First-principles data

* ordered In$_{0.75}$Ga$_{0.25}$N (Cm): GGA-PBEsol (remark: without LO-TO splitting) highest phonon wavenumber at q = 0 (without LO–TO splitting) 617 cm^-1
* hexagonal close-packed La: GGA-PBE (remark: without LO-TO splitting) highest phonon wavenumber at q = 0 (without LO–TO splitting) 86 cm^-1
* cinnabar HgTe (P3121), at 2 GPa: GGA-PBEsol (remark: without LO-TO splitting) highest phonon wavenumber at q = 0 (without LO–TO splitting) 167 cm^-1; vs measured: HgTe (zinc blende, F-43m): highest zone-centre phonon 116 cm⁻¹ (film, 1.5 K, resonant Raman scattering)
* LiAu$_{2}$ (P-3m1), +3.6% equibiaxial strain in (0001), other strain components zero: GGA-PBEsol (remark: without LO-TO splitting) highest phonon wavenumber at q = 0 (without LO–TO splitting) 362 cm^-1
* Ti$_{3}$MoSi$_{4}$ (Pm): PET-OMat-S (machine-learned potential) (remark: without LO-TO splitting) highest phonon wavenumber at q = 0 (without LO–TO splitting) 446 cm^-1
* YScN2 (P4/mmm), +3.6% shear strain between [001] and [110]: MACE-MPA-0 (machine-learned potential) (remark: without LO-TO splitting) highest phonon wavenumber at q = 0 (without LO–TO splitting) 517 cm^-1
* LaBi$_{2}$FeO$_{6}$ (R3): PET-OMat-S (machine-learned potential) (remark: without LO-TO splitting) highest phonon wavenumber at q = 0 (without LO–TO splitting) 554 cm^-1
* ordered Sc$_{0.5}$Al$_{0.5}$N (P4/mmm): GGA-PBE (remark: without LO-TO splitting) highest phonon wavenumber at q = 0 (without LO–TO splitting) 616 cm^-1
* Li3BaGaTe4 (P-43m), on the lattice of Li3SrGaTe4: GGA-PBEsol (remark: without LO-TO splitting) highest phonon wavenumber at q = 0 (without LO–TO splitting) 370 cm^-1
* YSc$_{2}$AlN$_{4}$ (Cm): PET-MAD-S 1.6 (machine-learned potential) (remark: without LO-TO splitting) highest phonon wavenumber at q = 0 (without LO–TO splitting) 704 cm^-1
* CsCl-type MgPd (Pm-3m): LDA (remark: without LO-TO splitting) highest phonon wavenumber at q = 0 (without LO–TO splitting) 255 cm^-1
* HfAg$_{3}$ (Pm-3m): PET-OMat-S (machine-learned potential) (remark: without LO-TO splitting) highest phonon wavenumber at q = 0 (without LO–TO splitting) 124 cm^-1
* Cr$_{2}$Br$_{5}$ (C2/c): GGA-PBE (remark: without LO-TO splitting) highest phonon wavenumber at q = 0 (without LO–TO splitting) 251 cm^-1
* CuPt-ordered Ga$_{0.5}$Al$_{0.5}$As, under uniaxial strain of -2.25% in the [0001] direction: GGA-PBE (remark: without LO-TO splitting) highest phonon wavenumber at q = 0 (without LO–TO splitting) 363 cm^-1
* Sr$_{2}$SnO$_{4}$ (I4/mmm), cell parameters taken from Sr$_{2}$TiO$_{4}$: CHGNet 0.3.0 (machine-learned potential) (remark: without LO-TO splitting) highest phonon wavenumber at q = 0 (without LO–TO splitting) 824 cm^-1
* cubic BaTiO$_{3}$ (Pm-3m): GGA-PBEsol (remark: without LO-TO splitting) highest phonon wavenumber at q = 0 (without LO–TO splitting) 467 cm^-1; vs measured: BaTiO3 (P4mm): highest zone-centre phonon 515 cm⁻¹ (single crystal, Raman)